{"compound": "ZrCl₄", "space_group": "No. 13", "system": "pressurized to 2 GPa", "method": "DFT (LDA)", "atomic volume [Å3/atom]": 23, "expt.": "ZrCl4 (P2/c) at ambient pressure: volume = 27.82 Å³/atom (diffraction)"}